rock-salt yttrium monosulfide by r²SCAN0 → C$_{33}$ 245 GPa, C$_{44}$ 22.6 GPa, C$_{66}$ 22.6 GPa; vs expt.: C44 = 30 GPa
otavite (CdCO3) [R-3c] by optB88-vdW → C$_{33}$ 99.5 GPa, C$_{44}$ 34.4 GPa, C$_{66}$ 44.0 GPa
cubic LiIn [Fd-3m] by MS2 → C$_{33}$ 43.8 GPa, C$_{44}$ 30.9 GPa, C$_{66}$ 30.9 GPa; vs expt.: C44 = 26.66 GPa (single crystal, 293 K, ultrasonic)
cubic Co$_{3}$Al$_{2}$Si$_{3}$O$_{12}$ [Ia-3d] by r²SCAN+U → C$_{33}$ 318 GPa, C$_{44}$ 92.8 GPa, C$_{66}$ 92.8 GPa
monoclinic HfB$_{2}$O$_{5}$ [P2$_{1}$/c] by revTPSS → C$_{33}$ 440 GPa, C$_{44}$ 151 GPa, C$_{66}$ 135 GPa
MAX-phase Ti$_{2}$GaN by rev-vdW-DF2 → C$_{33}$ 285 GPa, C$_{44}$ 124 GPa, C$_{66}$ 112 GPa
wurtzite silver(I) iodide by vdW-DF-cx → C$_{33}$ 43.1 GPa, C$_{44}$ 3.8 GPa, C$_{66}$ 4.1 GPa; vs expt.: C33 = 35.4 GPa (β, single crystal, 298 K, constant electric field), C44 = 3.7 GPa (wurtzite, 298 K), C66 = 3.99 GPa (wurtzite, 298 K)
rock-salt AgCl [Fm-3m] by B3LYP → C$_{33}$ 45.1 GPa, C$_{44}$ 9.1 GPa, C$_{66}$ 9.1 GPa; vs expt.: C44 = 6.16 GPa (rock-salt, single crystal, 300 K)